Ruddlesden-Popper FeO4Sr2; DFT-r2SCAN (remark: the magnetic order is undecided); maximum local magnetic moment: 3.09 Bohr magnetons; saturation magnetisation μ_0M_s: 0.48 T; abs((N_↑ − N_↓)/(N_↑ + N_↓)) at E_F: 32 %; energy of the lowest non-ferromagnetic order relative to the ferromagnetic state: 1 meV per magnetic atom [experimental value: ordered moment 2.65 μB (for Fe, 1.8 K, neutron powder diffraction)]
tetragonal Al5CoFe4 (space group P4/mmm); DFT-r2SCAN; maximum local magnetic moment: 2.18 Bohr magnetons; saturation magnetisation μ_0M_s: 0.00 T; abs((N_↑ − N_↓)/(N_↑ + N_↓)) at E_F: 0.00 %; energy of the lowest non-ferromagnetic order relative to the ferromagnetic state: -51 meV per magnetic atom